First-principles data

orthorhombic Sr2Fe3As4 (Ibam) | r2SCAN | maximum local magnetic moment 2.90 Bohr magnetons | magnetic polarization J 0.14 T | abs((N_↑ − N_↓)/(N_↑ + N_↓)) at EF 35 % | ferromagnetic stabilization energy relative to the lowest competing magnetic order -246 meV per magnetic atom
tetragonal KNpO2(PO4) (P4/nmm) | PBE | maximum local magnetic moment 0.79 Bohr magnetons | magnetic polarization J 0.00 T | ferromagnetic stabilization energy relative to the lowest competing magnetic order 0.0 meV per magnetic atom
YAgMnBr6 (Pnn2) | r²SCAN+U+rVV10 | maximum local magnetic moment 4.56 Bohr magnetons | magnetic polarization J 0.00 T | ferromagnetic stabilization energy relative to the lowest competing magnetic order -1 meV per magnetic atom
Ba2Fe2O5 (R-3m) | r²SCAN+U | maximum local magnetic moment 3.56 Bohr magnetons | magnetic polarization J 0.00 T | ferromagnetic stabilization energy relative to the lowest competing magnetic order -258.3 meV per magnetic atom [measured: BaFeO2.5 (monoclinic vacancy-ordered perovskite, P21/c): ordered moment 4.2 μB (for Fe, 300 K, neutron powder diffraction)]
Ba2TaMoO6 (R-3m) | r2SCAN | maximum local magnetic moment 1.34 Bohr magnetons | magnetic polarization J 0.00 T | ferromagnetic stabilization energy relative to the lowest competing magnetic order -312 meV per magnetic atom
tetragonal Sr2Eu2P2O (I4/mmm) | r²SCAN+rVV10 (remark: the magnetic order is undecided) | maximum local magnetic moment 6.57 Bohr magnetons | magnetic polarization J 0.93 T | abs((N_↑ − N_↓)/(N_↑ + N_↓)) at EF 80 % | ferromagnetic stabilization energy relative to the lowest competing magnetic order 0.0 meV per magnetic atom
monoclinic MgV3O6 (P21) | r²SCAN+D3 | maximum local magnetic moment 1.33 Bohr magnetons | magnetic polarization J 0.60 T | abs((N_↑ − N_↓)/(N_↑ + N_↓)) at EF 100 % | ferromagnetic stabilization energy relative to the lowest competing magnetic order 11 meV per magnetic atom
inverse spinel CuFe2O4 (Imma) | r²SCAN+rVV10 | maximum local magnetic moment 3.78 Bohr magnetons | magnetic polarization J 0.16 T | ferromagnetic stabilization energy relative to the lowest competing magnetic order -217 meV per magnetic atom [measured: CuFe2O4 (inverse spinel): saturation magnetisation 0.17 T]
Li2FeN2 (Ibam) | r2SCAN | maximum local magnetic moment 2.31 Bohr magnetons | magnetic polarization J 0.00 T | abs((N_↑ − N_↓)/(N_↑ + N_↓)) at EF 0.0 % | ferromagnetic stabilization energy relative to the lowest competing magnetic order -242 meV per magnetic atom
tetragonal LuThBi (I4/mmm) | r²SCAN+rVV10 (remark: the magnetic order is undecided) | maximum local magnetic moment 0.21 Bohr magnetons | magnetic polarization J 0.00 T | abs((N_↑ − N_↓)/(N_↑ + N_↓)) at EF 0.0 % | ferromagnetic stabilization energy relative to the lowest competing magnetic order -3 meV per magnetic atom
tetragonal Li2MnSiS4 (I-4) | r2SCAN | maximum local magnetic moment 4.19 Bohr magnetons | magnetic polarization J 0.00 T | ferromagnetic stabilization energy relative to the lowest competing magnetic order -6 meV per magnetic atom
SrMnRuP2 (P4/mmm) | r2SCAN | maximum local magnetic moment 3.66 Bohr magnetons | magnetic polarization J 0.00 T | abs((N_↑ − N_↓)/(N_↑ + N_↓)) at EF 0.0 % | ferromagnetic stabilization energy relative to the lowest competing magnetic order -454 meV per magnetic atom